RuCoSrGe2 (#119) by HISS => lowest zone-center optical phonon frequency (negative if imaginary) 127.7 cm⁻¹
Ga5AlP4Sb2 (Pmm2), -0.75% biaxial strain in the (001) plane by MACE-MPA-0 (machine-learned potential) => strain energy per atom 0.788 meV atom⁻¹, average of the two in-plane principal stresses (tension taken as positive) -0.721 GPa
GeSiC (#156), under 6 GPa by LDA => electronic density of states near the Fermi level (within about 0.2 eV) 0.189 states/eV per atom
Sn2GaCd (#123) by r2SCAN+D3(BJ) => computed band gap Eg 0.00 eV
Zn3HgTe4 (#8) by PET-OMAD-S (machine-learned potential) => K0 46 GPa
BiNbLu2O8 (#5) by PBEsol => static εr 28.0
CdI2-type silicon(IV) sulfide, +2.25% [11-20] uniaxial strain, lateral dimensions fixed by r2SCAN+D3(BJ) (remark: without LO-TO splitting) => highest-frequency Γ mode without LO–TO splitting 566 cm⁻¹; vs observed: unstrained SiS2 (bulk chain structure of edge-sharing tetrahedra, Ibam): highest zone-centre phonon 630 cm⁻¹ (Raman)
TlNa2KBr3Cl (#6) by HSE06 => calculated density 3.780 g/cc, average distance from each atom to its closest neighbor 3.041 Å, cell parameter a 7.636 Å, length of lattice vector b 4.403 Å, cell parameter along the c axis 7.802 Å, lattice angle β of the conventional cell 109.0 deg